Computed values

LDA gives YTaN2O (P3221) (remark: doubtful: it includes the strain energy of another functional's geometry) an E_f of -2.3 eV/atom. Experimentally, unstrained Si (diamond, Fd-3m) has a highest zone-centre phonon of 521 cm⁻¹ (Raman scattering). LDA predicts that silicon (Si) (C2/m, #12) ((010) plane strained biaxially by +3.6%, remaining dimensions unchanged) (remark: without LO-TO splitting) has a maximum zone-center phonon frequency (no LO-TO splitting) of 500 cm-1. HSE06 gives K2NiF4-type Ca2SiO4 (I4/mmm) (at 16 GPa) a calculated energy gap of 6.1 eV. N12-SX gives BaAu2F12 (P-4m2, #115) a calculated Eg^dir of 4.260 eV. PBEsol gives LiAg2TaSe4 (I-4) (-4.5% uniaxial strain along [100], other dimensions held) (remark: doubtful) an electron effective mass m* of 0.74 m_e. revTPSS gives GaAl4AsSb4 (Imm2, #44) (external pressure of 1 GPa) an electron effective mass m* of 0.12 m_e. SevenNet-0 (machine-learned potential) gives Sr3In2O5Se (P4/mmm) (remark: without LO-TO splitting) a maximum zone-center phonon frequency (no LO-TO splitting) of 652 cm-1. r2SCAN+D3(BJ) gives C5H3At2N (Fmm2, #42) (in the unit cell of C5H3I2N) an average distance from each atom to its closest neighbor of 1.354 Å and an avg. 1NN shell distance (At site) of 2.222 Å. MACE-MPA-0 (machine-learned potential) gives Hf2TiNi4Ge4 (Immm, #71) (-0.8% [010] uniaxial strain) an atomic volume of 15 Å^3/atom. HSE06 gives ordered Cd0.8Zn0.2S (I-4m2, #119) (-2.4% equibiaxial strain in (001)) (remark: doubtful) an extinction coefficient k at 589 nm of 0.002. HISS gives ZrMoSi2C4 (P3m1, #156) an average DOS within approximately ±0.2 eV of the Fermi level of 0.134 states/eV per atom. PBEsol predicts that AuInGeSe4 (I-4, #82) has an atomic volume of 25 Å^3/atom. PET-OMat-S (machine-learned potential) gives Mg2Cd2SSe2Te (Amm2, #38) an E_f of -0.9 eV/atom. LDA gives Ca6SO2Cl6 (P-31m) an electron effective mass m* of 0.82 m_e. r2SCAN+rVV10 gives TaMo2O8 (P-3m1) an average DOS within approximately ±0.4 eV of the Fermi level of 0.281 states/eV per atom. PBEsol gives MnFe4 (C2/m) (+3.6% biaxial strain in the (001) plane) a calculated energy gap of 0.0 eV. HSE06 predicts that Y6WS12 (R-3) (-2.4% biaxial strain in the (0001) plane, other dimensions held) has a calculated energy gap of 1.2 eV. Experiment gives unstrained V3Se4 (C2/m) a volume of 18.24 Å³/atom (diffraction). PET-OMat-S (machine-learned potential) gives V3Se4 (P-1, #2) (-0.75% [001] uniaxial strain) an atomic volume of 18 Å^3/atom. PBEsol predicts that Ge2SnSiO8 (Pmmm, #47) has a mh* (harmonic average over directions) of 1.430 m_e, an isotropic shear modulus μ (Hill approximation) of 127.7 GPa, an isotropic Young's modulus in the Voigt–Reuss–Hill (VRH) scheme of 325.0 GPa, a Hill-averaged Poisson ratio of 0.273 and a longitudinal acoustic velocity (polycrystalline average) of 8.286 km/s. PBEsol predicts that SrCu3O4 (P4/mmm) (remark: doubtful) has an atomic volume of 13 Å^3/atom. SevenNet-l3i5 (machine-learned potential) gives BSc3Al3Sb7 (R3m, #160) (remark: without LO-TO splitting) a maximum zone-center phonon frequency (no LO-TO splitting) of 443 cm-1. r2SCAN gives YRh2GaGe (P4/nmm) a lattice parameter a of 4.114 Å, a c of 10.35 Å, a density ρ of 8.285 g/cm3 and an average distance from each atom to its closest neighbor of 2.585 Å. PBEsol predicts that ZnCoCr3AlSe8 (R3m) (remark: not the ground state) has an atomic volume of 20 Å^3/atom. HSE06 predicts that HgSnBi2 (Pmmn, #59) has an average DOS within approximately ±0.2 eV of the Fermi level of 0.406 states/eV per atom. r2SCAN+D3(BJ) predicts that C4H8N2O4 (C2/m, #12) (remark: without LO-TO splitting) has a maximum zone-center phonon frequency (no LO-TO splitting) of 3257 cm-1. DD-r2SCANH predicts that C14H4S12 (P-1) (-3% biaxial strain in the (001) plane) has a calculated Eg^dir of 2.528 eV. r2SCAN predicts that gold difluoride (AuF2) (Cmce, #64) (remark: doubtful: a missing or small moment may come from starting with too little spin, or none) has an average DOS within approximately ±0.2 eV of the Fermi level of 0.446 states/eV per atom. EV93 predicts that mu-Nb7Ni6 has an average DOS within approximately ±0.4 eV of the Fermi level of 1.043 states/eV per atom. PBEsol gives Fe3In2Si4 (Cmcm, #63) an average DOS within approximately ±0.4 eV of the Fermi level of 0.422 states/eV per atom, an isotropic shear modulus μ (Hill approximation) of 77.36 GPa, an isotropic Young's modulus in the Voigt–Reuss–Hill (VRH) scheme of 199.7 GPa, a Hill-averaged Poisson ratio of 0.291, a longitudinal acoustic velocity (polycrystalline average) of 6.169 km/s and a shear sound speed (polycrystalline) of 3.351 km/s. OFR2 predicts that CaSe2 (Pna21, #33) has an atomic volume of 25 Å^3/atom. SOGGA gives RuMo4Ni (P3m1, #156) (external pressure of 5 GPa) an atomic volume of 14 Å^3/atom. HSE06 predicts that Mn2CoNi4 (Imm2, #44) has a magnetic moment of 1.8 Bohr magnetons per atom.